DFT results

| Crystal | Space group | System | Method | Remark | Result | experiment |
|---|---|---|---|---|---|---|
| TiSe | P63/mmc | -0.5% uniaxial strain along [0001] | HSE06 | - | volume 16.6 Å³ per atom | unstrained TiSe (P63/mmc): volume 17.06 Å³/atom (diffraction) |
| Y2H2SeS3 | Pm | [010] axis strained uniaxially by +1.5% | rVV10 | - | lowest optical phonon at the zone centre (negative if imaginary) 60.29 cm⁻¹ | - |
| ScGe2 | Cmcm | +2% biaxial strain in the (001) plane | PBEsol | - | density of states within about 0.2 eV of the Fermi level 0.417 states/eV per atom; energy relative to the unstrained cell 7.086 meV/atom; mean in-plane stress, positive in tension 2.982 GPa | - |
| Ag2TlPBr6 | R-3 | - | HSE06 | - | calculated band gap 2.60 eV | - |
| Zr4Pt2CN | P-3m1 | - | PBEsol | - | formation energy -1.05 eV per atom | - |
| tungsten trisulfide (WS3) | Imma | - | LDA | - | density of states within about 0.4 eV of the Fermi level 0.531 states/eV per atom; highest zone-centre vibration of the computed cell 513.5 cm⁻¹ | - |
| BaGeAs2O8 | C2/m | (001) biaxial strain, ε = -0.5% | HSE06 | - | calculated band gap 5.18 eV | - |
| In4BP3Sb2 | Cm | - | PBEsol | - | bulk modulus 63 GPa | - |
| Ag2CdGeS2Se2 | Fmm2 | - | r2SCAN | - | mean electron effective mass 0.10 electron masses | - |
| TaWMo2S8 | P3m1 | +0.5% biaxial strain in the (0001) plane | HISS | - | density of states within about 0.4 eV of the Fermi level 0.148 states/eV per atom | - |
| Mg5CdHfO8 | Immm | - | PBEsol | - | bulk modulus 129 GPa | - |
| K3Lu3Se4S2 | C2/m | - | HSE06 | - | highest zone-centre vibration of the computed cell 246.4 cm⁻¹; energy of mixing from KLuSe2 and KLuS2 in the P-3m1 structure 4.374 meV/atom | - |
| Hf2Ru | P4/mmm | in the Ta2Ru lattice | AM05 | - | density of states within about 0.2 eV of the Fermi level 0.735 states/eV per atom | - |
| MnCo2Ge | Fm-3m | under 5 GPa | HISS | - | net magnetic moment 1.88 μB per atom | MnCo2Ge (Fm-3m) at ambient pressure: saturation moment per atom 1.278 μB (saturation magnetisation) |
| PtPd3 | P-6m2 | - | MACE-MPA-0 (machine-learned potential) | - | volume 15.6 Å³ per atom | - |
| MgTl2ZnF6 | Fm-3m | - | PET-MAD-S 1.6 (machine-learned potential) | - | formation energy -2.74 eV per atom | - |
| zincite (zinc oxide) | - | - | SevenNet-l3i5 (machine-learned potential) | - | highest zone-centre vibration of the computed cell 513.0 cm⁻¹ | - |
| Ba4CaS5 | R-3m | - | PBEsol | - | elastic constant C13 35.73 GPa; elastic constant C33 77.50 GPa; elastic constant C44 36.78 GPa; Poisson's ratio (Hill average) 0.265; longitudinal speed of sound in a polycrystal 4.498 km/s; transverse speed of sound in a polycrystal 2.543 km/s | - |
| SrBeSbH | P3m1 | -1.5% uniaxial strain along [0001] | HSE06 | - | volume 18.8 Å³ per atom | - |
| InGa5P5Sb | P3m1 | - | LDA | - | formation energy -0.26 eV per atom | - |
| Al2BiSbTe4 | P2/m | under 1 GPa | HSE06 | - | density of states within about 0.2 eV of the Fermi level 0.367 states/eV per atom | - |
| PtSnSeS2 | C2/m | ε_biax = -2.25% in the (010) plane, all other strains zero | rVV10 | - | energy relative to the unstrained cell 4.960 meV/atom; mean in-plane stress, positive in tension -1.517 GPa | - |
| MgInBr2Cl | P4/mmm | - | GAM | - | volume 30.0 Å³ per atom | - |
| Cd3ZnSeTe3 | R3m | - | SevenNet-0 (machine-learned potential) | - | bulk modulus 35 GPa | - |
| MgB2GeN4 | I-42m | - | r2SCAN | - | lattice constant a 4.014 Å; lattice constant c 8.406 Å; density 4.281 g/cm³; mean distance to the nearest neighbour 1.713 Å; shortest distance from Ge to its first shell of neighbours 1.853 Å; longest distance from Ge to its first shell of neighbours 1.853 Å | - |
| sulfur dioxide (SO2) | Aea2 | - | SCAN+rVV10 | - | formation energy -1.19 eV per atom | - |
| K2Te5 | C2/m | - | HSE06 | - | calculated band gap 0.70 eV | - |
| ZnY2ScC | P4/mmm | - | PBEsol | without LO-TO splitting | highest zone-center phonon frequency 454 cm⁻¹ | - |
| HfNiCu | I4mm | - | MACE-MPA-0 (machine-learned potential) | without LO-TO splitting | highest zone-center phonon frequency 205 cm⁻¹ | - |
| MoSi2-type Ti2Zn | I4/mmm | - | r2SCAN | - | formation energy -0.19 eV per atom | - |
| MnAu2Ga | Fm-3m | [110] axis strained uniaxially by +2.4% | r2SCAN+rVV10 | - | net magnetic moment 1.03 μB per atom | - |
| TiVGaAl | Pmmm | - | rMS-RPBEl | - | density of states within about 0.2 eV of the Fermi level 0.636 states/eV per atom; mean Fermi velocity 4.064 10⁵ m/s | - |